DFT results

Experimentally, NdFeO3 (Pnma) has an optical gap of 2.06 eV (orthorhombic). According to HSE06, orthorhombic neodymium orthoferrite (remark: 4f levels left out) has a calculated min. direct gap of 3.62 eV. At the r2SCAN+rVV10 level, CdCr2SeS3 in Imm2 shows a formation energy from the elements of -0.96 eV/atom. According to r2SCAN+rVV10, Bi8Se7 in P-3m1 has a compression modulus of 37 GPa. At the r2SCAN level, LaNi2AsN in Cmcm shows a volume per atom of 14.6 Å³/atom. According to G0W0 from r2SCAN (with r2SCAN's spin-orbit coupling added), YScSe3 in Pnma has a calculated min. direct gap (G0W0, incl. SOC) of 2.72 eV and a calculated G0W0+SOC direct–fundamental gap difference of 0.21 eV. According to r2SCAN, HgGa2S2 in R-3m has a separation ΔE between the top valence band and the next lower band at the hole band edge of 2.46 eV. According to r2SCAN, V5Sb4 in I4/m (spin polarisation off) has a shear elastic modulus of 51.2 GPa and a Young's modulus of 128 GPa. Experiment gives Ho3GaS6 (Cmc21) a band gap of 3.03 eV (powder, optical absorption edge). At the HSE06 level, Ho3GaS6 in Cmc21 (remark: 4f levels left out) shows a calculated min. direct gap of 3.04 eV. According to r2SCAN+rVV10, harmonic, Cu16Cd8Sn7SiTe32 in I-42m has a lowest zone-centre optical mode frequency calculated with r2SCAN (negative if imaginary) of 33 1/cm, a highest q = 0 phonon frequency from the analytic part of the r2SCAN dynamical matrix of 338 1/cm, a phonon ω_min (r2SCAN, negative if imaginary, else 0) of 0 1/cm, a max. phonon freq. (r2SCAN) of 338 1/cm, a r2SCAN phonon frequency averaged over all modes of 118 1/cm and a ratio of the frequencies just above and just below the lowest phonon gap in r2SCAN (1 for a gapless spectrum) of 1.61. According to RPBE, a (0001) slab of RuBe2 in P63/mmc has an E_ads of CO (RPBE) of -1.477 eV. At the r2SCAN level, Na6Sr18PbRu5O36 in P-3 shows a volume per atom of 14.2 Å³/atom. At the HSE06 level, InGaSeS2 in Cmc21 shows a calculated energy band gap of 2.64 eV.